DFT (PBEsol) run on As1 Ga1 In1 Sb1 in I2_12_12_1 finished: calculated band-gap energy = 0.0 eV
DFT-LDA run on BaSrAuBi in F-43m finished: harmonic mean of the directional hole effective masses = 0.228 m₀
DFT (PBEsol) run on Al1 Sc1 Si1 in Cmcm finished: formation energy from the elements = -0.6 eV per atom
PET-OMAD-S (machine-learned potential) run on rhenium diboride in R-3m, -0.8% biaxial strain in the (10-10) plane finished: V/N = 9 Å³ per atom; vs measured: unstrained ReB2 (P63/mmc): volume = 9.08 Å³/atom (diffraction)
r2SCAN meta-GGA run on Al2 Ga1 In1 P4 in Amm2, -0.5% biaxial strain in the (001) plane finished: V/N = 22 Å³ per atom
r2SCAN+rVV10 run on CaMg2Au2 in I4/mmm finished: formation energy from the elements = -0.6 eV per atom
EAM (force field) run on Co4 Mo1 Ti5 in P4/mmm, -0.75% biaxial strain in the (110) plane finished: V/N = 15 Å³ per atom
r2SCAN50 run on Ga5 In1 P1 Sb5 in Pmm2 (remark: doubtful) finished: calculated smallest valence-to-conduction band gap at the same k-point = 2.534 eV
rVV10 run on SiSH2 in Cm finished: lowest zone-center optical phonon frequency (negative if imaginary) = 71.38 cm^-1
PBEsol+DMFT run on ordered Zr0.5Ti0.5Ir3 in P4/mmm finished: calculated band-gap energy = 0.0 eV
PBEsol+D3(BJ) run on KNaCu2Se2 in P-3m1 finished: calculated smallest valence-to-conduction band gap at the same k-point = 0.353 eV
HSE06 hybrid DFT run on Ag1 Ga2 Zr1 in P4/mmm finished: V/N = 18 Å³ per atom
HSE06 hybrid DFT run on Cu1 Ni1 Pd1 Si1 in I-4m2 finished: formation energy from the elements = -0.4 eV per atom
DFT (PBEsol) run on N1 V4 in Cmmm (remark: doubtful: it relaxed to a cell whose proportions differ from the given one's by over 8%) finished: lowest zone-center optical phonon frequency (negative if imaginary) = 134.7 cm^-1, total EPC strength λ = 0.260, mean free path of electrons at 300 K = 8.438 nm
r2SCAN meta-GGA run on BaRh2As2 in I4/mmm, on the lattice of BaRh2P2 finished: electronic density of states near the Fermi level (within about 0.2 eV) = 0.507 states/eV per atom
vdW-DF2 run on Mo1 Nb1 W4 in C2/m, -1.5% uniaxial strain along [010] finished: V/N = 17 Å³ per atom
r2SCAN+rVV10 run on Al3 Ga3 Mn4 Ru2 in I4/mmm finished: electronic density of states near the Fermi level (within about 0.4 eV) = 0.449 states/eV per atom, spin polarisation near the Fermi level = -27.32 %, highest spin magnetic moment among all atomic sites = 3.237 Bohr magnetons
r2SCAN meta-GGA run on As2 Co2 K1 in I4/mmm finished: unit cell dimension a = 3.739 Å, unit-cell parameter c = 13.68 Å, calculated density = 5.327 g/cm³, average distance from each atom to its closest neighbor = 2.505 Å; vs measured: a = 3.813, c = 13.58 Å (ThCr2Si2-type body-centred tetragonal, single crystal, 300 K, single-crystal XRD)
DFT (PBEsol) run on ilmenite-type LiNbO3 in R-3, +1% biaxial strain in the (0001) plane, other dimensions held finished: calculated band-gap energy = 4.0 eV; vs measured: unstrained LiNbO3 (R3c): optical gap = 3.78 eV (single crystal, indirect, non-reduced crystal, optical absorption)
r2SCAN meta-GGA run on Ag2 Cl3 Rb1 in Immm finished: static εr = 8
r2SCAN meta-GGA run on VIrCo in P63/mmc finished: unit cell dimension a = 4.039 Å, unit-cell parameter c = 5.222 Å, calculated density = 13.60 g/cm³, average distance from each atom to its closest neighbor = 2.425 Å, shortest V–neighbor distance in the first coordination shell = 2.332 Å, first-shell V bond distance (max.) = 2.672 Å
r2SCAN+D3(BJ)+SOC run on VSSe in P63mc finished: calculated band-gap energy = 0.0 eV
rVV10 run on Bi1 S6 Sb2 Sc1 in R3m (remark: without LO-TO splitting) finished: highest Γ-point phonon frequency = 301 cm^-1
r2SCAN meta-GGA run on Ni3 Rh2 in Immm finished: formation energy from the elements = 0.0 eV per atom